DFT results

MS-B86bl run on Ca₂VIr₃ (P6₃/mmc, hexagonal) finished: density of states within about 0.4 eV of the Fermi level = 0.732 states/eV per atom
PBEsol run on Ti₃VCo₄ (110) (P4/mmm, tetragonal), thickness t = 8.3 Å finished: net magnetic moment = 0.20 μB/atom
r2SCAN run on ScZrRuIr (110) (F4̄3m, cubic), thickness t = 9.1 Å finished: work function = 4.23 eV
optB88-vdW run on ordered ZrS₁.₂₅Se₀.₂₅Te₀.₅ (Pm, monoclinic), As at the S position (site 5 of 5), substitution level 1/15 finished: density of states within about 0.4 eV of the Fermi level = 0.173 states/eV per atom
PBEsol run on InGaB2P4 (Amm2), Pb substituting for In, 1 in 4 finished: density of states within about 0.4 eV of the Fermi level = 0.160 states/eV per atom
PBEsol run on Cu₃SbS₄ (Pmn2₁, orthorhombic), F at the S position (site 3 of 3), substitution level 1/16 finished: substitution energy = -1.82 eV
rVV10 run on Bi₂S₂Se (R3̄m, rhombohedral), two-dimensional crystal, 1L nanosheet finished: formation energy = -0.37 eV/atom
HSE06 run on CdSn₃Te₄ (P4/mmm, tetragonal), Sb at the Sn position (site 1 of 2), substitution level 1/12 finished: substitution energy = 0.81 eV
MS-PBEl run on GaS (R-3m), Sb substituting for S, 1 in 26 finished: theoretical widest gap near the Fermi level = 1.609 eV, theoretical gap between filled and empty levels = 0.000 eV; vs measured: GaS (3-layer polytype, R-3m): band gap = 2.55 eV (film, room-temperature photoluminescence)
r2SCAN run on cubic spinel CuRh₂O₄ (remark: doubtful: the cell's symmetry or starting geometry may have kept it from a lower structure) finished: density of states within about 0.4 eV of the Fermi level = 0.685 states/eV per atom, spin polarisation near the Fermi level = -45.90 %
PBEsol run on β-gallium(III) selenide, Ca at the Ga position (site 2 of 2), substitution level 1/20 finished: substitution energy = -0.94 eV
MVS run on RhAl2 (P-62m), (10-10) surface, 18.4 Å film finished: work function = 4.64 eV
PBEsol run on ordered InP₀.₅As₀.₂₅Sb₀.₂₅ (Pmm2, orthorhombic), Ge at the P position (site 3 of 3), substitution level 1/8 finished: theoretical gap between filled and empty levels = 0.000 eV
r2SCAN run on bandylite (H₄CuBO₄Cl), Ge at the B position, substitution level 1/4 finished: substitution energy = 3.07 eV
PBEsol+SOC run on BaYPt₂ (110) (P4/mmm, tetragonal), thickness t = 10.1 Å finished: theoretical band gap = 0.00 eV
PBEsol run on Ta₁₀W₈CoRu (I4/mmm, tetragonal) finished: formation energy = -0.13 eV/atom
r2SCAN run on In₃AsS₃ (010) (Cm, monoclinic), thickness t = 8.1 Å finished: ionization energy = 6.15 eV
mTASK run on ordered Sb₂SSe₀.₅Te₁.₅ (Cm, monoclinic), two-dimensional crystal, 1L nanosheet finished: mean electron effective mass = 0.32 m_e
BEEF-vdW run on Zr6C2N (P42/mnm) (remark: doubtful: it includes the strain energy of another functional's geometry) finished: formation energy = -0.82 eV/atom
PBEsol+DMFT run on chalcostibite copper antimony disulfide (Pnma, orthorhombic), Ti at the Cu position, Ti doping level: 12.5% finished: largest lasting moment of a d shell in the paramagnet = 0.314 μB, largest instantaneous moment of a d shell = 1.581 μB
PBEsol run on Rh2O3(II)-type alumina, Br at the O position (site 1 of 2), substitution level 1/24 finished: theoretical widest gap near the Fermi level = 3.862 eV, theoretical gap between filled and empty levels = 0.000 eV; vs measured: undoped Al2O3 (α, R-3c): band gap = 8.7 eV (single crystal)
PBEsol run on CsRb3Zn2Sn2 (Pm), Al substituting for Zn, 1 in 8 (remark: doubtful: the moment doesn't fit the electron count, so bands are partly filled on this k-mesh) finished: net spin moment of the cell = 0.750 μB, largest spin moment on one atom = 0.084 μB
GAM run on PtCu3 (I4/mmm), (100) surface, 9.3 Å film (remark: doubtful: it includes the strain energy of another functional's geometry) finished: surface energy = 1.51 J/m2
PBEsol run on GdNi₄As₂ (001) (P4₂/mnm, tetragonal), thickness t = 9.3 Å finished: work function = 4.22 eV